DFT results

| formula | symmetry | case | experimental value | theory | remark | result |
|---|---|---|---|---|---|---|
| MgSnN2 | R-3m | - | - | r2SCAN meta-GGA | - | ρ_calc 6.34 g/cm³; cohesive energy 4.07 eV per atom |
| TlSnSbO6 | P-42_1m | - | - | r2SCAN+rVV10 | - | formation energy from the elements -1.50 eV per atom |
| Rb3Mo2Br9 | R3m | - | Rb3Mo2Br9 (P63/mmc): volume = 31.38 Å³/atom (diffraction) | r2SCAN+U+rVV10 | - | atomic volume 31.9 Å³ per atom |
| MnScF6 | C2/c | - | - | r2SCAN+U | - | calculated band-gap energy 0.85 eV |
| Ac2SnO2S3 | Pnma | - | - | r2SCAN meta-GGA | - | atomic volume 22.4 Å³ per atom |
| Fe5Co7Si8 | Pm | - | - | r2SCAN meta-GGA | - | ρ_calc 7.20 g/cm³; formation energy with respect to competing phases 56 meV per atom; cohesive energy 5.04 eV per atom; total DOS at the Fermi energy 0.20 per eV per atom |
| PrMn2Sb3O12 | P2 | - | - | r2SCAN meta-GGA | 4f moments left out | largest atomic magnetic moment 4.31 μB; μ_0M 0.00 T; E(lowest non-FM order) − E(FM) -4 meV per magnetic atom |
| BaMg2P2 | P-3m1 | - | - | HSE06 hybrid DFT | - | net spin moment 0.00 μB per atom |
| CrSeF | Cm | - | - | DFT (PBE) | - | ρ_calc 4.70 g/cm³; cohesive energy 3.90 eV per atom |
| MgTiRh6B | F-43m | no spin | - | r2SCAN meta-GGA | - | ρ_calc 9.58 g/cm³; cohesive energy 5.58 eV per atom; total DOS at the Fermi energy 0.558 per eV per atom |
| Th2Co9Ni8 | R-3m | - | - | r2SCAN meta-GGA | - | ρ_calc 10.04 g/cm³; formation energy with respect to competing phases 36 meV per atom; cohesive energy 4.98 eV per atom; total DOS at the Fermi energy 0.78 per eV per atom |
| Li2MgH4 | Pbam | - | - | r2SCAN meta-GGA | - | atomic volume 9.4 Å³ per atom |
| SrFe2O4 | P6_322 | - | - | r2SCAN+U | - | ρ_calc 4.10 g/cm³ |
| ThOF2 (thorium oxide difluoride) | I4_1/amd | - | - | HSE06 hybrid DFT | - | calculated min. direct gap 6.98 eV |
| imiterite (Ag2HgS2) | - | - | volume = 20.34 Å³/atom (diffraction) | r2SCAN+rVV10 | - | atomic volume 20.2 Å³ per atom |
| Na12BaSr4 | P-6m2 | - | - | r2SCAN meta-GGA | - | calculated band-gap energy 0.00 eV |
| Hg2WO4 | C2/c | - | - | r2SCAN+rVV10 | - | atomic volume 15.9 Å³ per atom |
| Li3IrO4 | C2/m | - | - | r2SCAN meta-GGA | - | formation energy from the elements -1.66 eV per atom |
| MgBe3Se4 | P-43m | - | - | r2SCAN+rVV10 | - | formation energy from the elements -0.99 eV per atom |
| Ca7Zr3Sb2O18 | P1 | - | - | r2SCANh | - | calculated min. direct gap 5.29 eV; ρ_calc 4.68 g/cm³ |
| CsFeSe2 | C2/c | transition: Néel | - | r2SCAN+rVV10 fit to orders | - | Weiss constant from a fit to ordered spin states -2538 K |
| LiFeAlF6 | C2 | - | - | r2SCAN+U | the magnetic order is undecided | net spin moment 0.00 μB per atom |
| PrSeCl | Pnma | - | - | DFT (PBE) | - | ρ_calc 5.66 g/cm³; formation energy with respect to competing phases 25 meV per atom |
| MnFeNi2Sb2 | P-4m2 | double counting: fixed, kelvin: 600 | - | PBEsol+DMFT at 600 K with a fixed double counting | - | magnetic-ion share of the DMFT DOS at the gap edge where that share is smaller (0 if gapless or if a wide band sets the gap) 0.0 % |